Computed values

When Cu7W (Fm-3m) is calculated with EAM (force field), the elastic constant C11 is 107.2 GPa, the elastic constant C12 is 116.1 GPa and the elastic constant C44 is 76.47 GPa.

When AlMg2NaTe4 (I-42m) is calculated with PBEsol, the hole mass (harmonic mean over directions) is 0.434 m_e, the shear modulus (Hill average) is 8.70 GPa, the Young's modulus (Hill average) is 23.87 GPa, the elastic constant C11 is 47.00 GPa and the elastic constant C12 is 27.62 GPa.

In the lab, V (Im-3m) shows a volume of 13.72 Å³/atom (diffraction). We ran PET-OMat-S (machine-learned potential) on vanadium (Fm-3m) and found that its volume is 13.9 Å³ per atom.

When F2O6P2Ti (P-3) is calculated with r2SCAN+D3(BJ) (remark: doubtful), the mean electron effective mass is 2.44 electron masses.

When Al4CoNi2Pt (I4mm) is calculated with PET-OMat-S (machine-learned potential), the lowest optical phonon at the zone centre (negative if imaginary) is 106.1 cm⁻¹.

We ran vdW-DF2 on Co2CuIn2 (I4/mmm) ([100] axis strained uniaxially by -1.2%) and found that its density of states within about 0.2 eV of the Fermi level is 0.908 states/eV per atom, its spin polarisation near the Fermi level is -61.04 % and its largest spin moment on one atom is 1.383 μB.

We ran PET-OMat-S (machine-learned potential) on Pt2CoNiAl6 (Pm) (+4.5% biaxial strain in the (001) plane, other dimensions held) and found that its energy relative to the unstrained cell is 55.58 meV/atom and its mean in-plane stress, positive in tension is 11.85 GPa.

When CrS (P63/mmc) (+1.2% biaxial strain in the (0001) plane) is calculated with MACE-MPA-0 (machine-learned potential), the energy relative to the unstrained cell is 2.082 meV/atom and the mean in-plane stress, positive in tension is 1.840 GPa.

We ran HSE06+D3 on C3ClN (P2_1/m) (P = 1.5 GPa) and found that its computed smallest direct gap is 4.924 eV.

When NiSnBi (R-3m) is calculated with rVV10, the lowest optical phonon at the zone centre (negative if imaginary) is 41.99 cm⁻¹.

We ran PBEsol on ordered Sr0.25Ca0.75HfSb2 (R-3m) (P = 2 GPa) and found that its density of states within about 0.4 eV of the Fermi level is 0.254 states/eV per atom.

We ran r2SCAN on ordered Hf0.5Ti0.5MoO5 (P-1) (+2.4% axial strain along [001] at fixed cross-section) and found that its mean distance to the nearest neighbour is 1.805 Å, its shortest distance from Hf to its first shell of neighbours is 2.045 Å and its longest distance from Hf to its first shell of neighbours is 2.127 Å.

We ran PBEsol on AlFe5Ni6 (Immm) ([001] axis strained uniaxially by -0.75%) and found that its longest distance from Ni to its first shell of neighbours is 2.534 Å and its mean transverse strain is 0.288 %.

We ran r2SCAN on C6K2TaZr (Fm-3m) and found that its formation energy is 1.48 eV per atom.

We ran r2SCAN on Br6KRe (R-3) ((0001) biaxial strain, ε = -2%) and found that its strain normal to the (0001) plane is 1.564 %.

When C16H6N4O4 (P21) (at 4.5 GPa) is calculated with LDA, the computed smallest direct gap is 1.300 eV.